{"compound": "Ge5Si3", "space_group": "P3m1", "system": "-3.6% uniaxial strain along [0001]", "method": "PET-OMat-S (machine-learned potential)", "mean atomic volume [Å^3/atom]": 21.8}
{"compound": "Cu (copper)", "method": "r²SCAN", "density of states N(E) averaged over approximately E_F ± 0.2 eV [states/eV per atom]": 0.283, "mean Fermi velocity ⟨v_F⟩ [10⁵ m/s]": 11.51, "Hill shear modulus [GPa]": 56.95, "modulus of elasticity (Hill average) [GPa]": 152.8, "C11 [GPa]": 198.0, "C12 [GPa]": 141.9, "measured": "shear modulus 46 GPa (fcc), Young's modulus 117 GPa (bulk material), C11 168 GPa (fcc, single crystal, 298 K), C12 121.4 GPa (A1, single crystal, 298 K, adiabatic)"}
{"compound": "Li2BiAsF12", "space_group": "P-1", "method": "GGA-PBEsol", "mean atomic volume [Å^3/atom]": 12.7}
{"compound": "HfGeSi4N8", "space_group": "R3m", "system": "-2% biaxial strain in the (10-10) plane", "method": "DFT-LDA", "unit-cell edge length c [angstrom]": 13.78, "volumetric mass density [g cm⁻³]": 6.259, "nearest-neighbor distance averaged over all atoms [angstrom]": 1.832, "distance from hafnium to the closest atom in its first coordination shell [angstrom]": 2.033, "maximum distance from Hf to its first-shell neighbors [angstrom]": 2.091, "strain perpendicular to the (10-10) plane [%]": 1.192}
{"compound": "TiWCN", "space_group": "R3m", "system": "at 12 GPa", "method": "GGA-PBEsol", "density of states N(E) averaged over approximately E_F ± 0.2 eV [states/eV per atom]": 0.329, "mean Fermi velocity ⟨v_F⟩ [10⁵ m/s]": 6.424}
{"compound": "CoBr2", "system": "sheet", "method": "GGA-PBE", "remark": "not the ground state; doubtful", "E_vac − E_VBM [eV]": 6.07}
{"compound": "TiWMoC2", "space_group": "R3m", "method": "GGA-PBEsol", "formation energy per atom [eV/atom]": -0.28}
{"compound": "CuO", "space_group": "P42/mmc", "method": "GGA-PBE", "lattice constant a [angstrom]": 2.949, "unit-cell edge length c [angstrom]": 5.151, "volumetric mass density [g cm⁻³]": 5.898, "nearest-neighbor distance averaged over all atoms [angstrom]": 1.958, "distance from copper to the closest atom in its first coordination shell [angstrom]": 1.958, "maximum distance from Cu to its first-shell neighbors [angstrom]": 1.958, "measured": "CuO (C2/c): density 6.45 g/cm³ (298 K)"}
{"compound": "GaBAsSb", "space_group": "R3m", "method": "GGA-PBEsol", "remark": "doubtful", "density of states N(E) averaged over approximately E_F ± 0.2 eV [states/eV per atom]": 0.351}
{"compound": "ordered Ba0.5Sr0.5ZrO3", "space_group": "Imm2", "system": "at 4 GPa", "method": "r²SCAN", "remark": "doubtful", "harmonic average of the effective mass of holes over crystal directions [m_0]": 2.426}
{"compound": "GeSi2", "space_group": "P3m1", "method": "GGA-PBEsol", "lattice constant a [angstrom]": 3.893, "unit-cell edge length c [angstrom]": 19.06, "volumetric mass density [g cm⁻³]": 3.419, "nearest-neighbor distance averaged over all atoms [angstrom]": 2.368}
{"compound": "CdNiCl4", "system": "sheet", "method": "HSE", "largest single-site spin moment (m_max) [Bohr magnetons]": 1.678}
{"compound": "Cd2V2O7 (cadmium pyrovanadate)", "space_group": "Fd-3m", "system": "on the lattice of Cd2Ta2O7", "method": "GGA-PBEsol", "m_e* [m_0]": 0.77}
{"compound": "Pb2TiNbO6", "space_group": "P4/mmm", "method": "GGA-PBE", "magnetic moment [μ_B/atom]": 0.01}
{"compound": "KMgAs", "space_group": "P4/nmm", "system": "-3% biaxial strain in the (100) plane", "method": "PW91", "mean atomic volume [Å^3/atom]": 26.3}
{"compound": "VFe8Zn3O16", "space_group": "P-4m2", "method": "PBE+U", "lattice constant a [angstrom]": 6.043, "unit-cell edge length c [angstrom]": 8.557}
{"compound": "vacancy-ordered double perovskite cesium hexachlorotungstate(IV)", "method": "MACE-MPA-0 (machine-learned potential)", "bulk modulus K [GPa]": 6}
{"compound": "ZrGe2SiO8", "space_group": "Cmmm", "method": "r²SCAN", "mean atomic volume [Å^3/atom]": 9.8}
{"compound": "Be5Zr", "space_group": "P6/mmm", "method": "vdW-DF-cx", "mean atomic volume [Å^3/atom]": 10.4}
{"compound": "MgZnO2", "space_group": "Pm", "method": "GGA-PBE", "lattice constant a [angstrom]": 5.567, "b-axis lattice constant [angstrom]": 3.298, "unit-cell edge length c [angstrom]": 11.18, "volumetric mass density [g cm⁻³]": 3.939, "nearest-neighbor distance averaged over all atoms [angstrom]": 1.970, "conventional unit-cell parameter β [°]": 90.02}
{"compound": "Bi2SeTe2", "space_group": "C2/m", "method": "DFT-LDA", "formation energy per atom [eV/atom]": -0.15, "measured": "Bi2SeTe2 (R-3m): formation enthalpy -102 kJ/mol (at 298 K, by electromotive force measurements)"}
{"compound": "BaPt5", "space_group": "P6/mmm", "system": "-0.5% biaxial strain in the (11-20) plane", "method": "AM05", "density of states N(E) averaged over approximately E_F ± 0.2 eV [states/eV per atom]": 0.617}
{"compound": "ordered CuGa0.5Al0.5S2", "space_group": "I-4", "method": "PBEsol+D3", "mean atomic volume [Å^3/atom]": 18.1}
{"compound": "TaPO5", "space_group": "C2/c", "system": "-3.6% biaxial strain in the (100) plane", "method": "GGA-PBEsol", "mean atomic volume [Å^3/atom]": 12.1, "measured": "unstrained TaPO5 (P21/c): volume 14.08 Å³/atom (diffraction)"}